Formula & Space group & Case & experiment & Method & Remark & Result \\
\hline
potassium copper hydride KCuH$_3$ & I4/mmm & - & - & PET-OMat-S (machine-learned potential) & - & elastic constant C11 46.39 GPa; elastic constant C12 -6.63 GPa; elastic constant C13 13.53 GPa; elastic constant C33 33.07 GPa; elastic constant C44 24.82 GPa \\
vanadium oxide V$_2$O$_5$ & C2/c & keeping the Ta$_2$O$_5$ lattice & V2O5 (phase not stated): optical gap = 2.2 eV (undoped) & evGW0@r²SCAN & - & computed band gap 2.9 eV \\
CGeSi$_3$ & Imm2 & - & - & DFT-PBEsol & - & volume 16 Å³ per atom \\
Mo-Zn compound MoZn$_{12}$ & Im$\bar{3}$ & - & - & DFT-r2SCAN & - & density of states within about 0.4 eV of the Fermi level 0.292 states/eV per atom \\
zirconium ruthenium silicide ZrRu$_5$Si$_4$ & P4/mmm & shear strain of +3.38% between the [001] and [100] directions & - & mBEEF & - & density of states within about 0.2 eV of the Fermi level 0.353 states/eV per atom \\
Ge$_3$Si$_4$C$_3$ & Cm & - & - & r²SCAN+rVV10 & doubtful: the k-mesh, or the interpolation on it, may be too coarse & density of states within about 0.2 eV of the Fermi level 0.084 states/eV per atom \\
La$_6$CuAuAl$_6$Si$_4$ & P$\bar{6}$2m & biaxially strained by +4.5% in the (0001) plane & - & SevenNet-0 (machine-learned potential) & - & energy relative to the unstrained cell 15.89 meV/atom; mean in-plane stress, positive in tension 2.537 GPa \\
scandium silver hafnium sulfide ScAgHfS$_4$ & Imma & - & - & mTASK & - & computed band gap 1.5 eV \\
thallium rhodium fluoride Tl$_2$RhF$_6$ & Fm$\bar{3}$m & - & - & rev-vdW-DF2 & - & density of states within about 0.2 eV of the Fermi level 0.774 states/eV per atom; spin polarisation near the Fermi level -85.36 %; largest spin moment on one atom 0.589 μB \\
gold aluminum iron oxide Au$_2$AlFeO$_4$ & R$\bar{3}$m & - & - & DFT-r2SCAN & - & elastic constant C13 113.9 GPa; elastic constant C33 490.0 GPa; elastic constant C44 30.68 GPa; largest spin moment on one atom 3.998 μB; Poisson's ratio (Hill average) 0.343; longitudinal speed of sound in a polycrystal 5.209 km/s \\
Sc-Ag-Ni-Al compound Sc$_4$Ag$_2$NiAl & R$\bar{3}$m & - & - & AM05 & - & density of states within about 0.2 eV of the Fermi level 0.808 states/eV per atom \\
Ta-Ru compound Ta$_4$Ru & I4/m & - & - & DFT-HSE06 & - & formation energy -0.3 eV per atom \\
gallium sulfide GaS & R$\bar{3}$m & biaxially strained by -2% in the (10$\bar{1}$0) plane & - & rev-vdW-DF2 & - & hole mass (harmonic mean over directions) 0.341 m_e; energy relative to the unstrained cell 4.920 meV/atom; mean in-plane stress, positive in tension -1.715 GPa \\
TiTa2W5 & Pm & - & - & MACE-MPA-0 (machine-learned potential) & - & formation energy -0.1 eV per atom \\
barium zirconium tin oxide Ba$_2$ZrSnO$_6$ & P4/mmm & - & - & SevenNet-l3i5 (machine-learned potential) & - & lowest optical phonon at the zone centre (negative if imaginary) 79.27 cm⁻¹ \\
Bi-I & - & uniaxial [11$\bar{2}$0] strain of +1.5% & unstrained Bi (R-3m): volume = 35.38 Å³/atom (diffraction) & DFT-r2SCAN & - & volume 37 Å³ per atom \\
LiNbO3-type LiTaO$_3$ & - & - & volume = 10.57 Å³/atom (293 K, diffraction) & DFT-r2SCAN & - & volume 11 Å³ per atom \\
Lu$_2$SbTe & Fd$\bar{3}$m & - & - & PET-MAD-S 1.6 (machine-learned potential) & without LO-TO splitting & highest zone-center phonon frequency 163 cm⁻¹ \\
BiSeO & I4/mmm & - & - & mBEEF & - & computed band gap 0.8 eV \\
C$_7$H$_9$NO$_2$Se & P1 & keeping the C$_7$H$_9$NO$_2$S lattice & - & HSE06+D3(BJ) & - & computed smallest direct gap 5.112 eV \\
Cr3Rh4 & I4/mmm & - & - & PET-OMat-S (machine-learned potential) & - & formation energy 0.0 eV per atom \\
Ge$_3$PO$_4$F$_3$ & P1 & - & - & evGW@r²SCAN & - & computed band gap 7.3 eV \\
zincblende InSb & - & - & volume = 33.98 Å³/atom (diffraction) & DFT-r2SCAN & - & volume 35 Å³ per atom \\
Fe4Co2PdNi & P4mm & - & - & MACE-MPA-0 (machine-learned potential) & doubtful: it relaxed to a cell whose proportions differ from the given one's by over 8% & bulk modulus 176 GPa \\
Hf$_3$Ti$_3$CoSeS & P$\bar{6}$ & - & - & SG4 & - & volume 16 Å³ per atom \\
rubidium sodium rhodium fluoride RbNaRhF$_6$ & P312 & - & - & DFT-r2SCAN & - & shear modulus (Hill average) 7.14 GPa; Young's modulus (Hill average) 19.52 GPa; elastic constant C11 35.27 GPa; elastic constant C12 25.79 GPa; elastic constant C13 18.07 GPa; elastic constant C33 30.57 GPa \\
In$_5$N$_2$Sb$_3$ & Imm2 & +1.6% strain along [010], no Poisson relaxation & - & DFT-PBEsol & - & density of states within about 0.2 eV of the Fermi level 0.269 states/eV per atom; energy relative to the unstrained cell 2.369 meV/atom; uniaxial stress, positive in tension 2.119 GPa \\
Y4SeS2 & R-3m & - & - & SG4 & - & density of states within about 0.2 eV of the Fermi level 0.554 states/eV per atom \\
gold silver phosphide Au$_2$Ag$_6$P & Immm & - & - & DFT-PBEsol & without LO-TO splitting & highest zone-center phonon frequency 167 cm⁻¹ \\
copper aluminum telluride CuAlTe$_2$ & I$\bar{4}$2d & uniaxial [001] strain of -1.5% & unstrained CuAlTe2 (chalcopyrite, I-42d): band gap = 2.06 eV (300 K) & TASK & - & computed smallest direct gap 2.277 eV \\
europium magnesium germanide EuMg$_2$Ge$_2$ & I4/mmm & - & - & DFT-PBEsol & - & density 5.275 g/cm³; mean distance to the nearest neighbour 2.750 Å; lattice constant a 4.348 Å; lattice constant c 11.52 Å; mean distance from the Eu site to its 16 nearest neighbours 3.463 Å \\
La$_6$SiC$_2$I$_6$ & C2/m & keeping the Y$_6$SiC$_2$I$_6$ lattice & - & HSE06+D3(BJ) & - & computed band gap 0.4 eV \\